Simulation summary

Li1 Rh1 Si1 Ti1 in F-43m, temperature: 300 | Boltzmann equation in r2SCAN | mean lattice thermal conductivity at 300 K by the Boltzmann equation in r2SCAN: 20.97 W/(m K) | lattice thermal conductivity in its worst direction at 300 K by the Boltzmann equation in r2SCAN: 20.97 W/(m K) | ratio of the best direction's lattice thermal conductivity to the worst's at 300 K by the Boltzmann equation in r2SCAN: 1.00 | mean width of the phonons, as a share of their frequency, at 300 K by the Boltzmann equation in r2SCAN: 0.40 % | share of the lattice thermal conductivity that is tunnelling between modes at 300 K by the Boltzmann equation in r2SCAN: 1.00 %
As2 Cs1 In1 Zn1 in Cccm | HSE06+D3 | calculated band gap: 0.55 eV
MgSc3CrZr3N8 in P2/m | r2SCAN, for the best-conducting or the mean polarisation | energy of the lowest plasmon for the best-conducting or the mean polarisation: 1.69 eV
Bi1 Ca1 Fe1 O6 Ti1 in R3 | r2SCAN+U | calculated band gap: 2.58 eV
Ba1 La1 O2 in I41/amd | r2SCAN, from the optical spectrum | plasma energy of the free electrons: 4.70 eV
La3InPo6 in Cmc21 | r2SCAN meta-GGA | density: 7.40 g/cm³ | energy above competing phases: 39 meV/atom | cohesive energy: 3.94 eV/atom
cubic perovskite SrGeO3, element: Sr | harmonic phonons in HSE06 (as a correction to r2SCAN's) | lowest optical phonon at Γ (negative if imaginary) by HSE06: 176 cm⁻¹ | highest phonon at Γ without the LO shift by HSE06: 625 cm⁻¹ | lowest phonon among the waves that double the cell (negative if imaginary) by HSE06: 53 cm⁻¹ | most imaginary phonon (negative, or 0 if there is none) by HSE06: 0 cm⁻¹ | top of the phonon spectrum by HSE06: 830 cm⁻¹ | mean phonon frequency by HSE06: 334 cm⁻¹
(110) cubic perovskite KBiO3 surface | r2SCAN meta-GGA | work function: 6.91 eV
Cd1 N2 Ti1 in Pna21, gap: HSE06, wavelength: 248, period: 100, width: 30, height: 150 | an index that was given by hand (remark: a lower bound, with an index that was given by hand) | wire-grid extinction ratio at 248 nm: 66.1 dB
Al2PSe in P-3m1 | r2SCAN+rVV10 | bulk modulus: 43 GPa
Fe2NiH in I4/mmm | r2SCAN meta-GGA | magnetic moment: 1.51 μB per atom
wurtzite BN | HSE06 hybrid DFT | calculated least direct gap: 9.95 eV; vs measured: BN (hexagonal layered, P63/mmc): smallest direct gap 6.36 eV (film, 300 K, photocurrent excitation spectroscopy)
Zn3SiP2Se2 in P-4m2, temperature: 300, mass of: Si, mass: 72.6 | Boltzmann equation in r2SCAN+rVV10, with Si's mass set to 72.6 | share of the lattice thermal conductivity that is tunnelling between modes at 300 K by the Boltzmann equation in r2SCAN, with one element's mass changed: 0.61 % | share of the heat-carrying phonons' scattering that is by four-phonon collisions at 300 K by the Boltzmann equation in r2SCAN, with one element's mass changed: 12.0 % | free path beyond which half of the heat is carried at 300 K by the Boltzmann equation in r2SCAN, with one element's mass changed: 211.8 nm | lattice thermal conductivity along a at 300 K by the Boltzmann equation in r2SCAN, with one element's mass changed: 19.06 W/(m K) | lattice thermal conductivity along b at 300 K by the Boltzmann equation in r2SCAN, with one element's mass changed: 19.06 W/(m K) | lattice thermal conductivity along c at 300 K by the Boltzmann equation in r2SCAN, with one element's mass changed: 12.48 W/(m K)
Ca1 Ge1 O5 Zr1 in C2/c | HSE06+D3 | magnetic moment: 0.00 μB per atom
Ga1 In4 N5 in P21, gap: own, wavelength: 193, period: 100, width: 30, height: 150 | Meep, on r2SCAN with the gap of VASP's r2SCAN+rVV10 | wire-grid extinction ratio at 193 nm: 34.7 dB | wire-grid transmittance at 193 nm: 29 %
LiBiSe2 in I41/amd | r2SCAN+rVV10 | density: 6.45 g/cm³ | energy above competing phases: 27 meV/atom | cohesive energy: 3.19 eV/atom
Ge2 N10 Sc3 Ti4 in P-3m1, spin-orbit: if heavy | phonons alone in r2SCAN, at 300 K | phonon-limited resistivity at 300 K: 39.18 μΩ cm | mean free path of electrons at 300 K in r2SCAN, with any correction for spin-orbit coupling: 4.7 nm
Cd1 Sb2 in Pna21 | HSE06 hybrid DFT | calculated least direct gap: 1.19 eV
(111) Cs1 N2 V1 surface in Fd-3m | r2SCAN meta-GGA (remark: may be polar) | surface energy: 1.14 J/m²
Ge2 Ru2 Sc1 in P4/nmm | r2SCAN meta-GGA | magnetic moment: 0.00 μB per atom
H2 Pt3 in R-3c | r2SCAN meta-GGA | formation energy: 0.14 eV per atom
O8 Pd3 Sn1 in P21/c, temperature: 900, bands: hse06, carriers: electrons, doping: 19 | phonons at Γ and the response to a field (r2SCAN) | static permittivity, as AMSET was given it: 18.4 | polar phonon's effective energy: 47 meV
Ni2(TeO3)F2 in Pnma | r2SCAN+U | density: 5.69 g/cm³ | energy above competing phases: -21 meV/atom
Be1 O1 in F-43m | r2SCAN meta-GGA | electronic permittivity by r2SCAN: 2.96; vs measured: Be1 O1 (P63mc): electronic permittivity 2.95 (square of refractive index)
As4 Ga2 Mg1 Si1 in I-4 | r2SCAN+rVV10 | density: 4.46 g/cm³ | energy above competing phases: 38 meV/atom | cohesive energy: 3.50 eV/atom
Ca3ZnAl2Si3 in P-62m, spin-orbit: if heavy | r2SCAN meta-GGA | logarithmic mean energy of the phonons that couple in r2SCAN, with any correction for spin-orbit coupling: 13.1 meV | London penetration depth without defects in r2SCAN, with any correction for spin-orbit coupling: 70 nm | coherence length without defects in r2SCAN, with any correction for spin-orbit coupling: 438 nm | spread of the superconducting gap over the Fermi surface in r2SCAN, with any correction for spin-orbit coupling: 55 % | product of λ and the phonons' mean square energy in r2SCAN, with any correction for spin-orbit coupling: 182 meV²
As1 Rh1 Zr1 in F-43m, temperature: 300 | r2SCAN meta-GGA | lattice thermal conductivity along c at 300 K by the Boltzmann equation in r2SCAN: 23.16 W/(m K)
Li2 O1 in I41/amd, temperature: 300, grain: 20 | HSE06 hybrid DFT | lattice thermal conductivity along c at 300 K by the Boltzmann equation in HSE06: 13.16 W/(m K)
Ca3 O6 W1 in R-3, temperature: 300, mass of: Ca, mass: 137.0 | Boltzmann equation in r2SCAN+U, with Ca's mass set to 137 | share of the lattice thermal conductivity that is tunnelling between modes at 300 K by the Boltzmann equation in r2SCAN+U, with one element's mass changed: 5.38 % | share of the heat-carrying phonons' scattering that is by four-phonon collisions at 300 K by the Boltzmann equation in r2SCAN+U, with one element's mass changed: 3.7 % | free path beyond which half of the heat is carried at 300 K by the Boltzmann equation in r2SCAN+U, with one element's mass changed: 96.6 nm | lattice thermal conductivity along a at 300 K by the Boltzmann equation in r2SCAN+U, with one element's mass changed: 6.96 W/(m K) | lattice thermal conductivity along b at 300 K by the Boltzmann equation in r2SCAN+U, with one element's mass changed: 6.96 W/(m K) | lattice thermal conductivity along c at 300 K by the Boltzmann equation in r2SCAN+U, with one element's mass changed: 5.89 W/(m K)
PrCr2Si2C in P4/mmm, (001) surface | GGA-PBEsol | surface energy: 1.72 J/m²
LiRhTiO4 in Imma | r2SCAN meta-GGA | formation energy: -2.27 eV per atom
alpha-PbO in P4/nmm | r2SCAN+rVV10 | formation energy: -1.27 eV per atom; vs measured: formation enthalpy -217.3 kJ/mol (litharge, 298 K)